Simulation summary

| Compound | Space group | Case | measured | Functional | Volume [Å³ per atom] |
|---|---|---|---|---|---|
| PtSe₂ | #166 | - | PtSe2 (P-3m1): volume = 20.18 Å³/atom (diffraction) | rVV10 | 23 |
| AlCsH₄ | #216 | - | - | PET-OMAD-S (machine-learned potential) | 20 |
| β-AlCuO₂ | - | - | AlCuO2 (R-3m): volume = 10.04 Å³/atom (diffraction) | r2SCAN | 11 |
| InSr₃O | #221 | (001) in-plane biaxial strain of -2% | - | HSE06 | 28 |
| half-Heusler PtTiGe | - | (110) in-plane biaxial strain of +3% | - | SCAN+rVV10 | 18 |
| Nb₂B | #166 | - | - | PET-OMAD-S (machine-learned potential) | 14 |
| Si7C | Pmm2 | -1.2% uniaxial strain along [010] | - | r2SCAN | 17 |
| AlGaZn₂Ce | #44 | - | - | HSE06 | 20 |
| SbS | #164 | - | - | rVV10 | 26 |
| ordered Ca₃Mg₁.₅Cd₀.₅Al | #107 | - | - | PBEsol | 28 |
| CoPO4 | C2/m | - | - | PET-OMAD-S+D3(BJ) (machine-learned potential) | 9 |
| Ca2InGaN2 | P4mm | at 3 GPa | - | r2SCAN-L | 16 |